DFT results

| compound | space group | method | V/N [Å³/atom] | observed |
|---|---|---|---|---|
| trigonal BiPO4 | - | r2SCAN | 15.3 | volume = 15.08 Å³/atom (diffraction) |
| orthorhombic Mg2OS | Pmmn | r2SCAN | 13.9 | - |
| AlB2-type ScB2 | P6/mmm | r2SCAN | 10.1 | volume = 10.08 Å³/atom (diffraction) |
| Cr2TiTe4 | C2/m | r²SCAN+rVV10 | 24.9 | - |
| cubic PtN2 | Pa-3 | r2SCAN | 9.3 | - |
| triclinic NbV2O6 | P1 | r²SCAN+U | 11.4 | - |
| monoclinic BaTeSe2 | Pm | r²SCAN+rVV10 | 31.3 | - |
| cubic Ba2YRuO6 | Fm-3m | r2SCAN | 14.6 | volume = 14.50 Å³/atom (diffraction) |